Computed values

## TiPbBa2O6 in Fm-3m, +3% biaxial strain in (001), no Poisson relaxation
DFT-HSE06 results
calculated E_gap: 2.34 eV

## LiAlO2 in I-42d
RPA@r2SCAN results
heat of formation: -3.01 eV per atom
lab value: LiAlO2 (P41212): formation enthalpy = -1190 kJ/mol (298 K, Kubaschewski's thermochemical tables)

## Ba3SrMg2Si4O14 in Cm
DFT-HSE06 results
distance from barium to the closest atom in its first coordination shell: 2.647 Å
largest Ba–ligand distance in the first coordination shell: 2.950 Å

## Ca5BaO6 in C2/m, with the lattice vectors of BaSr5O6
DFT-HSE06 results
calculated minimum direct energy gap: 4.625 eV
harmonic mean of the directional hole effective masses: 1.090 m0